Simulation summary

Compound; Symmetry; System; Theory; Remark; Result; lab value
kagome-staircase Ni3V2O8; -; -; GGA-PBE; -; volume 10.8 Å³ per atom; volume = 10.70 Å³/atom (299 K, diffraction)
Nb2SnC MAX phase; -; -; BLYP; -; bulk modulus 136 GPa; bulk modulus = 180 GPa (211 MAX phase, hexagonal, powder, 300 K, high-pressure synchrotron XRD in DAC)
NaB15; Imma; -; rev-vdW-DF2; -; calculated band gap 0.00 eV; -
spinel ZnCr2S4; Fd-3m; -; GGA-PBE; the highest of several; LO phonon at Γ 371 cm⁻¹; -
monazite NdPO4; -; -; r2SCANh; -; electronic permittivity 3.19; -
Tl3TaS4; I-43m; on the r2SCAN+rVV10 structure; HSE06 with spin-orbit coupling; -; calculated least direct gap 2.93 eV; band gap = 2.7 eV (optical absorption edge)
NaBa2Cu3S5; C2/m; -; r2SCAN+D4; -; "lattice constant a 16.446 Å; lattice constant b 5.493 Å; lattice constant c 10.362 Å; cell angle β 98.45 degrees"; -
Ba4Cu3Ge20; Pm-3n; -; vdW-DF-cx; -; formation energy -0.33 eV per atom; -